Simulation summary

DFT-r2SCAN predicts that orthorhombic Ga4Mo3 in Immm (remark: doubtful: it includes the strain energy of another functional's geometry) has a formation energy of 0.06 eV per atom.
PET-OMat-S (machine-learned potential) gives tetragonal FeMnNi9Pd in P4mm a bulk modulus of 181 GPa.
PET-OMat-S (machine-learned potential) predicts that monoclinic HfRu3Si4 in Pm has a volume of 15.2 Å³ per atom.
AM05 predicts that orthorhombic CuNb3 in Cmmm (keeping the V3Cu lattice) has a density of states within about 0.2 eV of the Fermi level of 0.479 states/eV per atom and a mean Fermi velocity of 6.148 10⁵ m/s.
DFT-PBEsol predicts that triclinic InNaP in P-1 (remark: doubtful: the gap is so narrow that the bands may be inverted) has a mean electron effective mass of 0.29 electron masses.
MGGAC gives MgCa2ZnO4 in Pmm2 a computed smallest direct gap of 2.530 eV.
DFT-PBEsol gives orthorhombic hafnium oxide in Pbcn (uniaxially strained by -0.75% along [001]) a volume of 12.1 Å³ per atom. When unstrained HfO2 (P21/c) is measured, the volume is 11.53 Å³/atom (diffraction).
HSE06+D3 gives triclinic C20H28Se4 in P-1 a volume of 10.0 Å³ per atom.
DFT-r2SCAN gives Hf3Zr2VN6 in P3m1 a bulk modulus of 270 GPa.
DFT-r2SCAN predicts that monoclinic Mg2N3Ta in C2/c (uniaxial ε_[010] = +1.5%, ε⊥ = 0) has a mean electron effective mass of 0.62 electron masses.
DFT-HSE06 predicts that NaHg2InS4 in Cm (remark: doubtful: it includes the strain energy of another functional's geometry) has a formation energy of -0.56 eV per atom.
rev-vdW-DF2 gives monoclinic GaIn2Sb3 in C2/m (ordered variant in C2/m) (remark: doubtful: it includes the strain energy of another functional's geometry) an energy relative to the Immm order of -3.711 meV/atom.
PET-OMat-S (machine-learned potential) gives trigonal Ge14PbSi in P3m1 a formation energy of 0.07 eV per atom.
MACE-MPA-0 (machine-learned potential) predicts that VMn2Ge in P4/mmm (-2.4% biaxial strain in the (100) plane) has an energy relative to the unstrained cell of 14.54 meV/atom and a mean in-plane stress, positive in tension of -8.444 GPa.
DFT-PBEsol predicts that cubic Cu4FeHf in F-43m has a density of states within about 0.2 eV of the Fermi level of 1.441 states/eV per atom, a spin polarisation near the Fermi level of -66.12 % and a largest spin moment on one atom of 2.358 μB.
rev-vdW-DF2 predicts that a 2D form of Pb2SeTe has a mean electron effective mass of 0.15 electron masses.
AM05 gives tetragonal Cu2GaMnSe4 in I-42m a net magnetic moment of 0.50 μB per atom.
TASK predicts that Ga4AlP5 in I-4m2 (at 6 GPa) (remark: doubtful) has a refractive index at 193 nm of 2.334.
DFT-PBEsol gives rhombohedral AsBi2Te in R-3m (remark: doubtful) a density of states within about 0.2 eV of the Fermi level of 0.581 states/eV per atom and a mean Fermi velocity of 9.396 10⁵ m/s.
r²SCAN+D3(BJ)-ATM gives rhombohedral titanium(III) sulfide in R-3 (uniaxial ε_[11-20] = +3%, ε⊥ = 0) a density of states within about 0.2 eV of the Fermi level of 0.610 states/eV per atom, an energy relative to the unstrained cell of 7.887 meV/atom and a uniaxial stress, positive in tension of 4.613 GPa.
rev-vdW-DF2 gives trigonal Hf2PtSe10Zr2 in P3m1 (uniaxially strained by +1.5% along [11-20]) (remark: doubtful: the gap is so narrow that the bands may be crossed or inverted) a computed smallest direct gap of 0.707 eV.
DFT (LDA) predicts that trigonal Al2InO6Sc in P-3m1 has a hole mass (harmonic mean over directions) of 1.531 m_e.
DFT (LDA) gives cubic AlMnRuZr in F-43m (uniaxial ε_[001] = +1.6%, ε⊥ = 0) a density of states within about 0.2 eV of the Fermi level of 1.095 states/eV per atom, a mean Fermi velocity of 1.816 10⁵ m/s, a spin polarisation near the Fermi level of -84.92 %, a largest spin moment on one atom of 1.741 μB, an energy relative to the unstrained cell of 3.036 meV/atom and a uniaxial stress, positive in tension of 4.287 GPa.
MS1 predicts that tetragonal Fe2Ga4Sc in I4/mmm (pressurized to 8 GPa) has a density of states within about 0.2 eV of the Fermi level of 0.357 states/eV per atom, a spin polarisation near the Fermi level of -0.97 % and a largest spin moment on one atom of 1.793 μB.
DFT-PBEsol gives trigonal Mg4Nb2O9 in P3 a hole mass (harmonic mean over directions) of 1.486 m_e and an energy relative to the P-3c1 order of 97.37 meV/atom.
SevenNet-l3i5 (machine-learned potential) predicts that tetragonal TaTi in P4/nmm ((100) in-plane biaxial strain of -3%) has an energy relative to the unstrained cell of 6.423 meV/atom and a mean in-plane stress, positive in tension of -1.754 GPa.
HISS gives tetragonal SeV3 in I-42m (uniaxially strained by +4.5% along [001]) a density of states within about 0.4 eV of the Fermi level of 0.452 states/eV per atom.
SevenNet-l3i5 (machine-learned potential) gives orthorhombic CoIrRhV in Pmmm a bulk modulus of 244 GPa.
MACE-MPA-0 (machine-learned potential) gives tetragonal Ge2Ru in P4/mmm a formation energy of -0.18 eV per atom.
rev-vdW-DF2 predicts that tetragonal GeI4Li2 in I4/mmm has a formation energy of -0.89 eV per atom.
r²SCAN+SOC gives β-NOTa in P2_1/c (pressurized to 10 GPa) (remark: doubtful) a hole mass (harmonic mean over directions) of 1.246 m_e.
rVV10 predicts that monoclinic C28H14O6 in P2_1/c (remark: doubtful: the cell isn't fully relaxed) has a mean electron effective mass of 2.45 electron masses.